zinc-blende ZnTe, +2.25% equibiaxial strain in (111), other strain components zero; DSH; theoretical band gap 2.1 eV [expt.: unstrained ZnTe (F-43m): band gap 2.26 eV]